First-principles data

crystal & space group & system & functional & remark & result & measured \\
\hline
tetragonal MoCr5AlGa & P-4m2 & 2 + 2 superlattice & MACE-MPA-0 (machine-learned potential) & - & elastic constant C44 90.09 GPa; Poisson's ratio (Hill average) 0.259; longitudinal speed of sound in a polycrystal 6.623 km/s; transverse speed of sound in a polycrystal 3.778 km/s; elastic Debye temperature 534.0 K & - \\
Hf3Zr3MnInBi & P-6 & 1 + 1 superlattice & MACE-MPA-0 (machine-learned potential) & doubtful: it relaxed to a cell whose proportions differ from the given one's by over 8% & elastic constant C44 62.27 GPa; highest zone-centre vibration of the computed cell 223.1 cm⁻¹; Poisson's ratio (Hill average) 0.309; longitudinal speed of sound in a polycrystal 3.992 km/s; transverse speed of sound in a polycrystal 2.097 km/s; elastic Debye temperature 250.0 K & - \\
rhombohedral Hg4SrBi2 & R-3m & - & PET-OMAD-S (machine-learned potential) & - & elastic constant C44 3.59 GPa; highest zone-centre vibration of the computed cell 111.0 cm⁻¹; Poisson's ratio (Hill average) 0.438; longitudinal speed of sound in a polycrystal 2.034 km/s; transverse speed of sound in a polycrystal 0.675 km/s; elastic Debye temperature 74.75 K & - \\
tetragonal MoCo2Ga & I4/mmm & - & PET-OMat-S (machine-learned potential) & - & elastic constant C44 72.76 GPa; highest zone-centre vibration of the computed cell 255.5 cm⁻¹; Poisson's ratio (Hill average) 0.352; longitudinal speed of sound in a polycrystal 5.621 km/s; transverse speed of sound in a polycrystal 2.687 km/s; elastic Debye temperature 387.3 K & - \\
Ni2MnFe & P4/mmm & 1 + 1 superlattice & MEAM (force field) & not the ground state & elastic constant C44 79.38 GPa; Poisson's ratio (Hill average) 0.326; longitudinal speed of sound in a polycrystal 5.615 km/s; transverse speed of sound in a polycrystal 2.851 km/s; elastic Debye temperature 420.3 K & - \\
Sr2MnZnO2Se2 & P3m1 & - & PET-OMat-S (machine-learned potential) & - & elastic constant C44 26.52 GPa; highest zone-centre vibration of the computed cell 570.5 cm⁻¹; Poisson's ratio (Hill average) 0.298; longitudinal speed of sound in a polycrystal 4.390 km/s; transverse speed of sound in a polycrystal 2.357 km/s; elastic Debye temperature 279.8 K & - \\
PuGaSn & P6/mmm & 1 + 1 superlattice & PET-OMat-S (machine-learned potential) & - & elastic constant C44 39.10 GPa; Poisson's ratio (Hill average) 0.364 & - \\
hexagonal Y2Co3Ru3Ni4 & P6/mmm & 1 + 1 superlattice & PET-OMat-S (machine-learned potential) & - & elastic constant C44 66.01 GPa; Poisson's ratio (Hill average) 0.314; longitudinal speed of sound in a polycrystal 5.334 km/s; transverse speed of sound in a polycrystal 2.779 km/s; elastic Debye temperature 377.9 K & - \\
tetragonal CrCoGa & I4mm & - & MACE-MPA-0 (machine-learned potential) & - & elastic constant C44 76.37 GPa; highest zone-centre vibration of the computed cell 236.8 cm⁻¹; Poisson's ratio (Hill average) 0.288; longitudinal speed of sound in a polycrystal 4.989 km/s; transverse speed of sound in a polycrystal 2.721 km/s; elastic Debye temperature 395.8 K & - \\
SrLiIn2Sn & I4mm & - & PET-OMat-S (machine-learned potential) & - & elastic constant C44 19.28 GPa; highest zone-centre vibration of the computed cell 392.8 cm⁻¹; Poisson's ratio (Hill average) 0.250; longitudinal speed of sound in a polycrystal 3.137 km/s; transverse speed of sound in a polycrystal 1.811 km/s; elastic Debye temperature 199.0 K & - \\
tetragonal Fe2CuCo2NiCdGa & P-4m2 & 2 + 2 superlattice & SevenNet-l3i5 (machine-learned potential) & - & elastic constant C44 63.18 GPa; Poisson's ratio (Hill average) 0.368; longitudinal speed of sound in a polycrystal 4.789 km/s; transverse speed of sound in a polycrystal 2.186 km/s; elastic Debye temperature 314.5 K & - \\
SrNi2Ge & R-3m & - & PET-OMat-S (machine-learned potential) & - & elastic constant C44 14.54 GPa; Poisson's ratio (Hill average) 0.308; longitudinal speed of sound in a polycrystal 4.291 km/s; transverse speed of sound in a polycrystal 2.258 km/s; elastic Debye temperature 279.8 K & - \\
rhombohedral Ca4Zn2Al & R-3m & - & PET-OMat-S (machine-learned potential) & - & elastic constant C44 15.79 GPa; Poisson's ratio (Hill average) 0.272; longitudinal speed of sound in a polycrystal 4.040 km/s; transverse speed of sound in a polycrystal 2.260 km/s; elastic Debye temperature 245.2 K & - \\
TaMoCu3Ni3 & P-6m2 & 1 + 1 superlattice & MACE-MPA-0 (machine-learned potential) & - & elastic constant C44 58.71 GPa; highest zone-centre vibration of the computed cell 225.8 cm⁻¹; Poisson's ratio (Hill average) 0.352; longitudinal speed of sound in a polycrystal 4.914 km/s; transverse speed of sound in a polycrystal 2.349 km/s; elastic Debye temperature 337.0 K & - \\
tetragonal ZrNbVMn & P4/mmm & 1 + 1 superlattice & MACE-MPA-0 (machine-learned potential) & - & elastic constant C44 30.31 GPa; Poisson's ratio (Hill average) 0.403; longitudinal speed of sound in a polycrystal 5.097 km/s; transverse speed of sound in a polycrystal 2.052 km/s; elastic Debye temperature 273.7 K & - \\
hexagonal AgCu3Au3In & P-6m2 & 1 + 1 superlattice & PET-MAD-S 1.6 (machine-learned potential) & - & elastic constant C44 29.40 GPa; highest zone-centre vibration of the computed cell 178.9 cm⁻¹; Poisson's ratio (Hill average) 0.426; longitudinal speed of sound in a polycrystal 3.218 km/s; transverse speed of sound in a polycrystal 1.157 km/s; elastic Debye temperature 155.4 K & - \\
tetragonal TiCrMn & I4mm & - & PET-OMat-S (machine-learned potential) & - & elastic constant C44 96.34 GPa; highest zone-centre vibration of the computed cell 335.9 cm⁻¹; Poisson's ratio (Hill average) 0.279; longitudinal speed of sound in a polycrystal 6.721 km/s; transverse speed of sound in a polycrystal 3.720 km/s; elastic Debye temperature 529.2 K & - \\
tetragonal BaAu2Al2 & P4/nmm & - & MACE-MPA-0 (machine-learned potential) & - & elastic constant C44 30.73 GPa; highest zone-centre vibration of the computed cell 236.5 cm⁻¹; Poisson's ratio (Hill average) 0.307; longitudinal speed of sound in a polycrystal 3.408 km/s; transverse speed of sound in a polycrystal 1.799 km/s; elastic Debye temperature 209.6 K & - \\
tetragonal NbW2Al & P4/mmm & - & PET-MAD-S 1.6 (machine-learned potential) & - & elastic constant C44 134.6 GPa; Poisson's ratio (Hill average) 0.329; longitudinal speed of sound in a polycrystal 5.132 km/s; transverse speed of sound in a polycrystal 2.592 km/s; elastic Debye temperature 343.6 K & - \\
A-type Y2O3 & P-3m1 & - & HSE06 & - & elastic constant C44 87.22 GPa; Poisson's ratio (Hill average) 0.352; longitudinal speed of sound in a polycrystal 6.249 km/s; transverse speed of sound in a polycrystal 2.984 km/s; elastic Debye temperature 420.4 K & Y2O3 (Ia-3): Poisson's ratio 0.298 (293 K), longitudinal speed of sound 6.931 km/s (polycrystal, 99.7% dense, ultrasonic); Y2O3 (cubic, Ia-3): transverse speed of sound 3.609 km/s (polycrystal, 298 K, resonance), Debye temperature 465 K (single crystal) \\
Fr2ZnCdAs2 & P-6m2 & 2 + 2 superlattice & PBEsol & - & elastic constant C44 11.52 GPa; Poisson's ratio (Hill average) 0.265; longitudinal speed of sound in a polycrystal 2.821 km/s; transverse speed of sound in a polycrystal 1.596 km/s; elastic Debye temperature 164.8 K & - \\
Ti3Mn3O & P-31m & 2 + 2 superlattice & MACE-MPA-0 (machine-learned potential) & - & elastic constant C44 42.09 GPa; Poisson's ratio (Hill average) 0.354; longitudinal speed of sound in a polycrystal 5.250 km/s; transverse speed of sound in a polycrystal 2.495 km/s; elastic Debye temperature 333.5 K & - \\
WZ InAs & - & - & r2SCAN & - & elastic constant C44 23.20 GPa; Poisson's ratio (Hill average) 0.288; Vickers hardness (empirical estimate) 4.293 GPa; longitudinal speed of sound in a polycrystal 4.158 km/s; transverse speed of sound in a polycrystal 2.268 km/s; elastic Debye temperature 246.6 K & InAs (F-43m): Poisson's ratio 0.3, longitudinal speed of sound 4.35 km/s, transverse speed of sound 2.35 km/s, Debye temperature 249 K (bulk value); InAs (sphalerite, F-43m): Vickers hardness 3.3 GPa \\
tetragonal WNi3 & P4/mmm & - & MACE-MPA-0 (machine-learned potential) & - & elastic constant C44 124.4 GPa; highest zone-centre vibration of the computed cell 239.4 cm⁻¹; Poisson's ratio (Hill average) 0.345; longitudinal speed of sound in a polycrystal 5.154 km/s; transverse speed of sound in a polycrystal 2.509 km/s; elastic Debye temperature 364.5 K & - \\